According to GGA-PBE, the (11-20) surface of CaZn2Sb2 (space group P-3m1) (8.7 Å film) (remark: doubtful: it includes the strain energy of another functional's geometry) has a surface energy of 0.40 J/m2.

At the PET-OMAD-S (machine-learned potential) level, the (11-20) surface of YAuGe (space group P63mc) (9.0 Å film) shows a surface energy of 1.36 J/m2.

According to GGA-PBEsol, Sr3La4 (space group Cm) has a volume of 40.4 Å³/atom.

At the LDA level, a (010) slab of platinum digermanide (PtGe$_2$) (space group Pnnm) (6.2 Å film) shows a density of states within about 0.2 eV of the Fermi level of 0.494 states/eV per atom.

According to GFN1-xTB (tight binding), ordered Al$_{0.25}$In$_{0.5}$Ga$_{0.25}$N (space group Cm) has a volume of 14.8 Å³/atom.

According to HSE06, the (11-20) surface of 9R-ZnS (space group R3m) (7.7 Å film) has a computed smallest direct gap of 3.764 eV. Experiment gives bulk ZnS (zincblende, F-43m) a band gap of 3.7 eV (300 K).

At the GGA-PBEsol level, SnGeSi(100) (space group Ima2) (4.1 Å film, hydrogen-capped) shows a distance between the film's outermost nuclei other than H of 2.135 Å and a shortest distance between two atoms other than H of 2.338 Å.

According to HSE06, cesium nickel chloride (CsNiCl$_3$) (space group P6$_3$/mmc) has a largest spin moment on one atom of 1.650 μB. Experimentally, CsNiCl3 (P63/mmc) has an ordered moment of 1.04 μB (for Ni, neutron scattering).

According to r²SCAN, a nanosheet of 2H-tantalum disulfide (space group P6$_3$/mmc) (1 layer) has a work function of 6.04 eV. As measured, TaS2 (P63/mmc) has a work function of 5.6 eV.

According to rev-vdW-DF2, a nanosheet of hexagonal graphite (carbon) (2 layers) has a cleavage energy of 0.39 J/m2.

According to GGA-PBEsol, a (010) surface slab of iron diantimonide (FeSb$_2$) (about 13 Å thick) (remark: doubtful) has a density of states within about 0.2 eV of the Fermi level of 0.677 states/eV per atom.

According to GGA-PBEsol, a nanosheet of ordered TaTe$_{1.5}$S$_{0.5}$ (remark: doubtful: the cell and its end members may not have kept one structure) has an energy of mixing from TaS2 and TaTe2 as such sheets of -12.66 meV/atom.

At the optB86b-vdW level, a nanosheet of niobium oxide diiodide (NbOI$_2$) (space group C2) (1 layer) (remark: doubtful: it includes the strain energy of another functional's geometry) shows a formation energy of -1.57 eV/atom.

According to LAK, spinel cadmium chromium sulfide (space group Fd-3m) has a largest spin moment on one atom of 3.037 μB. Measurements on it find an ordered moment of 3 μB (normal cubic spinel, single crystal, for Cr, 2 K, SQUID magnetometry).

According to PBE+D3, a neutral vacant O site (next to 3 Al and 1 Cu) in AuCuAl$_2$O$_4$ (space group P-6m2) (32-atom cell) has a computed widest gap near the Fermi level of 1.218 eV and a computed gap between filled and empty levels of 1.218 eV.

According to GGA-PBE, YInSc$_2$Ga$_2$N$_6$ (space group C2) has a volume of 11.8 Å³/atom.

According to GGA-PBE, ordered SrAl$_{0.5}$In$_{1.5}$S$_4$ (space group Pm) has a volume of 26.2 Å³/atom.

At the LDA level, ordered CdS$_{0.5}$Se$_{0.5}$(100) (space group P4/nmm) (8.0 Å film) shows an ionization potential of 5.56 eV.

At the r²SCAN level, CaMn$_2$P$_2$(11-20) (space group P-3m1) (5.6 Å film) (remark: doubtful: it includes the strain energy of another functional's geometry) shows a surface energy of 1.12 J/m2.

According to optB88-vdW, a nanosheet of ordered W$_{0.5}$Mo$_{0.5}$Te$_2$ (space group Cm) (2 layers) (remark: doubtful) has an ionization potential of 4.16 eV.

At the r²SCAN level, an As dopant on a Si site (site 3 of 4) in ZrPt$_3$Si$_4$ (space group Pm) (1 in 16) shows a density of states within about 0.4 eV of the Fermi level of 0.432 states/eV per atom.

At the BKS (force field) level, SiO2 (space group I41/amd) shows a volume of 8.2 Å³/atom. In experiments on SiO2 (P3221), the volume is 12.56 Å³/atom (298 K, diffraction).

At the r²SCAN level, ordered Ta$_{0.5}$Nb$_{0.5}$Al$_3$ (space group C2/m) shows a density of states within about 0.2 eV of the Fermi level of 0.121 states/eV per atom.

According to SevenNet-0 (machine-learned potential), hexagonal yttrium oxide(11-20) (space group P-3m1) (5.5 Å film) has a surface energy of 1.44 J/m2. As measured, Y2O3 (cubic, Ia-3) has a mean surface energy of 1.66 J/m² (surface enthalpy).